| Crystal | Symmetry | System | Theory | Result | measured |
|---|---|---|---|---|---|
| UAu2Si2 | I4/mmm | - | DFT-PBEsol | density of electronic states g(E) within roughly 0.4 eV on either side of the Fermi level 1.432 states/eV per atom; max. atomic spin moment m_s 2.315 μ_B | ordered moment = 0.9 μB (for U, give or take 0.1, in an up-up-down pattern of equal moments, at 2 K, by neutron diffraction and magnetisation, on a single crystal) |
| Zr2TiCo3Cu6 | Fmmm | - | HISS | density of electronic states g(E) within roughly 0.4 eV on either side of the Fermi level 0.258 states/eV per atom | - |
| Ta5Nb5Mn2 | Pmm2 | Pmm2 order with 52% unlike pairs | DFT-r2SCAN | density of electronic states g(E) within roughly 0.4 eV on either side of the Fermi level 0.971 states/eV per atom; relative energy vs. Pmmm ordering 5.830 meV/atom | - |
| NbVMo4 | P2_1/m | biaxially strained by +1.2% in the (001) plane | DFT-PBEsol | density of electronic states g(E) within roughly 0.4 eV on either side of the Fermi level 0.578 states/eV per atom; energy difference ΔE with respect to the unstrained lattice 5.349 meV/atom; average in-plane stress (tensile positive) 4.580 GPa | - |